Ag2BiO3 [Pnna], axes a < b < c / DFT (r2SCAN) / lattice constant a: 6.044 Å / lattice parameter b: 6.248 Å / unit-cell parameter c: 9.698 Å; vs measured: a = 5.975, b = 6.311, c = 9.563 Å (diffraction, on the paper's own axes)
ferroelectric orthorhombic phase of HfO<sub>2</sub> with 12.5% Ce on cation sites, the dopants filling neighbouring cation layers perpendicular to [100] one after another, Hf<sub>28</sub>Ce<sub>4</sub>O<sub>64</sub> supercell, cell shape and volume relaxed to zero stress / hybrid DFT (HSE06) (remark: not checked against measurements) / a: 5.288 Å / lattice constant b: 5.085 Å / c lattice parameter: 5.110 Å
Y-substituted Al<sub>0.83</sub>Sc<sub>0.17</sub>N in the layered hexagonal phase, kept flat, with Y at 4.17% cation-site occupancy, fully relaxed, single Al<sub>38</sub>Sc<sub>8</sub>Y<sub>2</sub>N<sub>48</sub> SQS / DFT (PBEsol) (remark: not checked against measurements) / a: 3.395 Å / c lattice parameter: 4.266 Å
BaPd [Cmcm], a < c < b / DFT (r2SCAN) / lattice constant a: 4.426 Å / lattice parameter b: 11.837 Å / unit-cell parameter c: 4.676 Å
Na<sub>2</sub>Au [I4/mcm] / DFT (r2SCAN) / lattice constant a: 7.334 Å / unit-cell parameter c: 5.555 Å; vs measured: a = 7.417, c = 5.522 Å (CuAl2 type)
La<sub>3</sub>MgBi<sub>5</sub> [P6<sub>3</sub>/mcm] / DFT (r2SCAN) (remark: without dispersion, so weakly bound layers or chains may lie too far apart) / lattice constant a: 9.866 Å / unit-cell parameter c: 6.583 Å
anatase TiO2 with 1 Y for Ti and 1 interstitial H in 16 formula units, lowest arrangement found, stress-free, space group Pm, the ideal anatase cell's axes a ≤ b / DFT-LDA (remark: not checked against measurements; its symmetry isn't settled) / lattice constant a: 3.759 Å / lattice parameter b: 3.762 Å / unit cell parameter c: 9.651 Å / formula unit volume V<sub>fu</sub>: 34.12 Å^3 / maximum lattice angle deviation from 90°: 0.4 deg
O-deficient orthorhombic Pca2_1 Hf<sub>0.5</sub>Zr<sub>0.5</sub>O<sub>2</sub> with uncompensated vacancies on 3.12% of the O sites, film orientation (001), 0% biaxial strain, Hf<sub>16</sub>Zr<sub>16</sub>O<sub>62</sub> simulation cell, one quasi-random structure / DFT (PBEsol) (remark: not checked against measurements) / a: 5.238 Å / lattice constant b: 5.036 Å / c lattice parameter: 5.036 Å